crystal  symmetry  case  expt.  method  formation energy per atom [eV per atom]
tetragonal W2RhZn  P4/nmm, No. 129  -  -  r2SCAN meta-GGA  0.04
AgSi2Te4  P2/c  no spin  -  r2SCAN+rVV10  -0.07
triclinic SrWBS5  P-1, No. 2  -  -  r2SCAN meta-GGA  -1.08
tetragonal YMo2Mn  I4/mmm, No. 139  -  -  r2SCAN meta-GGA  0.21
tetragonal Cr8B  I4/mmm, No. 139  -  -  r2SCAN meta-GGA  0.21
Cs4AgCu4ZnHf2F24  C2/m  -  -  r2SCAN+U  -2.81
FeB3O6  P63/mmc  -  -  r2SCAN+U  -2.33
monoclinic HfVO4  C2/m, No. 12  -  -  r2SCAN+U  -3.13
hexagonal Sc6FeTe2  P-62m, No. 189  -  -  r2SCAN meta-GGA  -0.65
trigonal In2CrO3  P-3, No. 147  -  -  r2SCAN+U  -1.73
BaMo2O7  P-1  -  -  r2SCAN meta-GGA  -2.47
orthorhombic Bi2Se3  -  non-spin-polarized  Bi2Se3 (R-3m): formation enthalpy = -139.6 kJ/mol, or -0.2894 eV/atom (powder, 298 K, EMF of concentration cells)  r2SCAN+rVV10  -0.43